Computed values

[TASK] zinc germanium arsenide (space group #122), on the lattice of ZnGeP2: computed bandgap = 1.5 eV; vs experiment: unstrained ZnGeAs2 (I-42d): band gap = 1.15 eV
[SG4] Bi2S2Te (space group #139): computed bandgap = 0.0 eV
[HSE06] Ba2TiGeO6 (space group #225): computed bandgap = 4.2 eV
[HSE06] rocksalt titanium carbide (space group #225), +1.5% uniaxial strain along [110], other dimensions held: computed bandgap = 0.0 eV
[DD-r2SCANH] KCl2F (space group P4/mmm), on the lattice of RbCl2F: computed bandgap = 5.9 eV
[r2SCAN+SOC] GaAl2BP4 (space group #160), on the lattice of GaAl2BAs4: computed bandgap = 0.9 eV
[DD-RSH-CAM] Mg2AsPSe6 (space group #146): computed bandgap = 3.0 eV
[HSE06] BaPtSnGe2 (space group Fmm2): computed bandgap = 0.0 eV
[r2SCAN] Ce2N2Se (space group #164), -2% biaxial strain in the (0001) plane: computed bandgap = 1.0 eV
[r2SCAN] NaCuHgSnSSe3 (space group #1): computed bandgap = 0.2 eV
[HISS] PbCdTe2 (space group #156): computed bandgap = 1.0 eV
[r2SCAN+D3(BJ)] Ca2Cd3Se4Te (space group Cm): computed bandgap = 1.1 eV
[r2SCAN] PtPd2 (space group #164), +3% biaxial strain in the (0001) plane, other dimensions held: computed bandgap = 0.0 eV
[rMGGAC] CsKNaSb (space group #164), -4.5% uniaxial strain along [11-20]: computed bandgap = 1.2 eV
[DSH] MgCdO2 (space group I-42d): computed bandgap = 3.6 eV
[HSE06] silver aluminum telluride (space group #122), at 4 GPa: computed bandgap = 2.4 eV; vs experiment: AgAlTe2 (I-42d) at ambient pressure: band gap = 2.3 eV
[PBEsol] AuLi3 (space group Pm-3m): computed bandgap = 0.0 eV
[LDA] chalcopyrite cadmium germanium phosphide, -0.5% biaxial strain in the (001) plane: computed bandgap = 0.9 eV; vs experiment: unstrained CdGeP2 (I-42d): band gap = 1.8 eV
[r2SCAN+D3(BJ)-ATM] InSbSe3 (space group #36): computed bandgap = 0.5 eV; vs experiment: InSbSe3 (Pnma): band gap = 0.92 eV (optical measurement)
[HSE06] Mg4HgZnTe6 (space group #156), on the lattice of Cd4HgZnTe6: computed bandgap = 1.4 eV
[HSE06] BaTaNO2 (space group #99) (remark: doubtful: two programs disagree under PBEsol): computed bandgap = 2.6 eV; vs experiment: BaTaNO2 (perovskite, Pm-3m): optical gap = 1.9 eV (powder, from absorption onset wavelength, diffuse reflectance)
[HSE06] BeCu2BrCl3 (space group #8), -1.6% biaxial strain in the (010) plane: computed bandgap = 3.9 eV
[r2SCAN] Lu2NbVO8 (space group I-4): computed bandgap = 3.1 eV
[PBEsol] In4GaBP6 (space group C222): computed bandgap = 0.6 eV